Calculated properties

PtFe2Co3 in P3m1, no. 156
functional: HISS
calculated band-gap energy: 0.00 eV

Ga4B3N7 in R3m
functional: HSE06 hybrid DFT
calculated band-gap energy: 4.07 eV

CrNb5 in Cmmm, no. 65, (001) biaxial strain, ε∥ = +2%, ε⊥ = 0
functional: DFT (PBEsol)
calculated band-gap energy: 0.00 eV

barium indium oxide (Ba2In2O5) in Ima2, no. 46, +1% [010] uniaxial strain
functional: DSH
calculated band-gap energy: 3.12 eV
experimental value: Ba2In2O5 (Ima2): optical gap = 2.94 eV (at an unstated temperature, by diffuse reflectance spectroscopy, on a polycrystal)